{"formula": "LaOsSi3", "sg": "I4mm", "xc": "DFT (r2SCAN)", "resistivity–mean free path product along the worst axis [×10⁻¹⁶ Ω m²]": 22.3}
{"formula": "MgAl2B28", "sg": "#8", "xc": "DFT (r2SCAN)", "electron effective mass m* [m₀]": 0.80}
{"formula": "Sr2CaMoO6", "sg": "#14", "xc": "DFT (r2SCAN)", "splitting of the top two valence bands [eV]": 0.00}
{"formula": "NaIn2UCl6", "sg": "#146", "xc": "hybrid DFT (HSE06)", "computed Eg^dir [eV]": 2.70}
{"formula": "MgTiCu4In2", "sg": "#123", "xc": "DFT (r2SCAN)", "V/N [Å^3/atom]": 15}
{"formula": "IrPSe", "sg": "#61", "xc": "DFT (r2SCAN)", "effective mass of electrons along the crystallographic c axis [m₀]": 0.43, "effective mass of electrons along the crystallographic a axis [m₀]": 0.63, "electron effective mass along b [m₀]": 0.82}
{"formula": "Y2MnRu3", "sg": "#166", "xc": "r2SCAN + SOC", "magnetocrystalline anisotropy K [MJ/m³]": -2.18, "magnetocrystalline energy [meV per magnetic atom]": -1.5, "spin magnetization [T]": 0.28}
{"formula": "PdAu4Zn5", "sg": "#123", "xc": "DFT (r2SCAN)", "Pd 4d PDOS at EF (states/eV/Pd atom)": 0.21, "Au 5d PDOS at EF (states/eV/Au atom)": 0.061, "Zn 3d PDOS at EF (states/eV/Zn atom)": 0.006}
{"formula": "Rb2NaInO3", "sg": "#67", "xc": "DFT (r2SCAN)", "average atomic basin volume of rubidium from Bader analysis [Å^3]": 26.3, "average atomic basin volume of sodium from Bader analysis [Å^3]": 9.4, "average atomic basin volume of indium from Bader analysis [Å^3]": 15.0, "average atomic basin volume of oxygen from Bader analysis [Å^3]": 19.5}
{"formula": "Mg2Ir3Zn3", "sg": "#38", "xc": "DFT (r2SCAN)", "hyperbolic window width [eV]": 0.00, "mean imaginary part of the interband dielectric function from 800 to 2500 nm": 42}
{"formula": "Cs4V2S7", "sg": "#12", "xc": "r2SCAN+rVV10", "electron effective mass along a direction 22° from the reciprocal axis c* [m₀]": 1.2, "electron effective mass along b [m₀]": 3.7, "effective mass mn* for electrons 7° away from [10−1] [m₀]": 4.5}
{"formula": "Cs3RbK4Cl8", "sg": "R-3m", "xc": "r2SCAN+rVV10", "nearest-neighbour K–Cl distance [angstrom]": 3.13, "nearest-neighbour Rb–Cl distance [angstrom]": 3.33, "nearest-neighbour Cs–Cl distance [angstrom]": 3.40}
{"formula": "Nb2Co3Si", "sg": "P63/mmc", "xc": "DFT (r2SCAN)", "V/N [Å^3/atom]": 13}
{"formula": "Ba2MnScTe5", "sg": "#36", "xc": "r2SCAN+rVV10", "V/N [Å^3/atom]": 34}
{"formula": "Ca2Cu4GeP3", "sg": "#115", "xc": "DFT (r2SCAN)", "computed energy band gap [eV]": 0.0}
{"formula": "A15 Ti3Hg", "xc": "DFT (r2SCAN)", "plasma frequency ωp [eV]": 2.27, "rms Fermi velocity ⟨v_F²⟩^(1/2) [×10⁵ m/s]": 1.94, "ρ0λ product [×10⁻¹⁶ Ω m²]": 19.7}
{"formula": "Rb3Bi2UTe6", "sg": "#12", "xc": "r2SCAN+rVV10", "spacing between the uppermost valence band and the next one of like spin [eV]": 0.04}
{"formula": "Rb2Sc2US6", "sg": "C2/m", "xc": "r2SCAN+rVV10", "Sc quadrupolar coupling constant CQ (absolute value) [MHz]": 2.80, "highest-frequency Sc NQR line [MHz]": 0.597}
{"formula": "SrCuGe", "sg": "#187", "xc": "DFT (r2SCAN)", "E_f [eV per atom]": -0.5}
{"formula": "Gd2MoO6", "sg": "#15", "xc": "hybrid DFT (HSE06)", "computed Eg^dir [eV]": 3.46, "lab value": "band gap 3.28 eV (powder, absorption edge from reflection spectrum)"}
{"formula": "Y3NiPt2Zn3", "sg": "#189", "xc": "DFT (r2SCAN)", "remark": "metallic, and in good metals electrons carry most of the heat", "electronic contribution to the thermal conductivity at 300 K (Wiedemann–Franz law) [W/(m K)]": 16, "bulk-to-shear modulus ratio": 3.01, "speed of sound (longitudinal) [km/s]": 4.12, "transverse wave speed cT [km/s]": 1.98, "mean sound velocity vm [km/s]": 2.23, "θD [K]": 249, "κ_min [W/(m K)]": 0.63}
{"formula": "filled skutterudite PrFe4P12", "xc": "DFT (r2SCAN)", "remark": "metallic, and in good metals electrons carry most of the heat", "bulk-to-shear modulus ratio": 1.27, "speed of sound (longitudinal) [km/s]": 8.09, "transverse wave speed cT [km/s]": 5.01, "mean sound velocity vm [km/s]": 5.53, "θD [K]": 684, "κ_min [W/(m K)]": 1.7}
{"formula": "AcCrPuO6", "sg": "#163", "xc": "r2SCAN+U", "Cr magnetic moment [Bohr magnetons]": 2.32, "Pu magnetic moment [Bohr magnetons]": 2.36, "O magnetic moment [Bohr magnetons]": -0.09}
{"formula": "Ti5Rh6In", "sg": "P2/m", "xc": "DFT (r2SCAN)", "computed energy band gap [eV]": 0.0}